TiLiNO in Pmmn | SevenNet-l3i5 (machine-learned potential) | isotropic shear modulus μ (Hill approximation) 81.93 GPa | VRH-averaged elastic modulus E 204.5 GPa | νH 0.248 | longitudinal sound speed in the polycrystalline material 8.046 km/s | polycrystalline transverse sound velocity 4.656 km/s | Debye temperature from elastic wave velocities 731.2 K
chalcopyrite CuInSe2 in I-42d | DFT-PBEsol | isotropic shear modulus μ (Hill approximation) 22.49 GPa | VRH-averaged elastic modulus E 60.29 GPa | C11 80.53 GPa | C12 54.03 GPa | C13 54.13 GPa | C33 81.28 GPa [experiment: shear modulus 21.81 GPa (polycrystal, 295 K, from pulse-echo speeds of sound), Young's modulus 68.8 GPa (chalcopyrite, ultrasound)]